HfZr2Ru3Ge2Si (space group Amm2) by MACE-MPA-0 (machine-learned potential) -> Voigt–Reuss–Hill shear modulus 88.23 GPa, isotropic Young's modulus in the Voigt–Reuss–Hill (VRH) scheme 232.1 GPa, maximum zone-centre vibrational frequency of the computational cell 386.5 cm-1, VRH Poisson's ratio 0.315, polycrystalline longitudinal sound velocity 5.872 km/s, v_t (polycrystal) 3.049 km/s
ZrNiSi2(001) surface (space group Cmcm), 7.6 Å film by HISS (remark: doubtful: it includes the strain energy of another functional's geometry) -> specific surface energy 1.7 J/m^2
orthorhombic antiperovskite Ba3GeO by sX-LDA -> calculated E_g 0.4 eV; vs experiment: band gap 0.58 eV (orthorhombic inverse perovskite, ceramic, 300 K, diffuse reflectance)
Ti4FeRh(110) surface (space group P4/mmm), 4.2 Å film by DFT-r2SCAN -> specific surface energy 2.2 J/m^2
Pb2Sn2S3Se (space group P4mm) by PET-OMat-S (machine-learned potential) (remark: without LO-TO splitting) -> highest-frequency Γ mode without LO–TO splitting 214 cm-1
TiTaPtAl3(110) surface (space group Amm2), 8.2 Å film by DFT-PBEsol -> work function 4.2 eV
HfTiN2 (space group P63/mmc) by DFT-HSE06 -> density of states N(E) averaged over approximately E_F ± 0.2 eV 0.025 states/eV per atom
Mn2Cr3AlS8 (space group R-3m), neutral point defect Al_Mn, 28-atom cell by Hartree-Fock (remark: doubtful: the moment doesn't fit the electron count, so bands are partly filled on this k-mesh) -> calculated widest gap in the density of states around E_F 3.563 eV, calculated energy gap between occupied and unoccupied states 0.000 eV
TiSiO4(001) surface (space group P-421m), 11.4 Å film by DFT-HSE06 -> mean nearest-neighbour distance 1.778 Å, geometric slab thickness excluding atomic radii 9.747 Å, min. internuclear distance 1.716 Å
Ca3Au4Ge2 (space group C2/m), neutral point defect V_Au (9-fold site), 36-atom cell by DFT-r2SCAN -> density of states N(E) averaged over approximately E_F ± 0.4 eV 0.422 states/eV per atom
Mg2GaSbN4 (space group Pmn21), In substituting for Mg, 1 in 8 by optB88-vdW -> calculated widest gap in the density of states around E_F 1.137 eV, calculated energy gap between occupied and unoccupied states 0.000 eV
In4GaNAs4 (space group I-4) by DFT-PBEsol -> elastic stiffness c44 42.59 GPa, VRH Poisson's ratio 0.300, empirically predicted hardness H_V 4.783 GPa, polycrystalline longitudinal sound velocity 4.355 km/s, v_t (polycrystal) 2.329 km/s, θ_D from the mean sound velocity 268.6 K
Pt2ZnSi2(110) surface (space group C2/m), 8.2 Å film by DFT-PBEsol -> mean nearest-neighbour distance 2.403 Å, geometric slab thickness excluding atomic radii 7.255 Å, min. internuclear distance 2.331 Å
4H-Ag(11-20) surface (space group P63/mmc), 7.2 Å film by DFT-r2SCAN -> mean nearest-neighbour distance 2.807 Å, geometric slab thickness excluding atomic radii 5.609 Å, min. internuclear distance 2.789 Å
Mg3Ga (space group Cmcm) by PET-OMat-S (machine-learned potential) -> bulk modulus B_0 41 GPa
WCuAl (space group P3112), (11-20) surface, 8.8 Å film by DFT-PBEsol -> density of states N(E) averaged over approximately E_F ± 0.2 eV 0.788 states/eV per atom